Simulation summary

GW (G0W0@PBEsol) predicts that AgInSTe [I2_12_12_1] has a computed E_gap of 0.76 eV.
r²SCAN gives Co6Zn3Si2Ge [Cmmm] (-1% isotropic strain within the (001) plane) a computed E_gap of 0.00 eV.
HSE predicts that BeZn4Te5 [I-4m2] has a computed E_gap of 2.58 eV.
HSE predicts that FeRhPt4 [Amm2] (in the FeRhNi4 lattice) has a computed E_gap of 0.00 eV.
GGA-PBEsol gives NiCN2 (nickel carbodiimide) [P-6m2] a computed E_gap of 0.00 eV.
PBE0-1/3 predicts that ZnAlPS [R3m] (under biaxial strain of +2% in the (10-10) plane, other dimensions fixed) has a computed E_gap of 4.15 eV.
Experiment gives unstrained BeO (wurtzite, P63mc) a band gap of 10.6 eV. GLLB-SC gives wurtzite beryllium oxide (uniaxial ε_[11-20] = +2%, ε_⊥ = 0) a computed E_gap of 11.02 eV.
optB88-vdW gives BaPbI [R-3m] a computed E_gap of 0.00 eV.
HSE gives KLiZnSe2 [I-4m2] (in the KLiZnS2 lattice) a computed E_gap of 3.29 eV.
evGW0@r2SCAN gives Ba2NF [R-3m] (pressure: 6 GPa) a computed E_gap of 1.72 eV.
HSE predicts that Zn5S4Te [P3m1] (-3% uniaxial strain along [1-100]) has a computed E_gap of 0.87 eV.
GGA-PBEsol predicts that Hf2ZnN [C2/m] has a computed E_gap of 0.00 eV.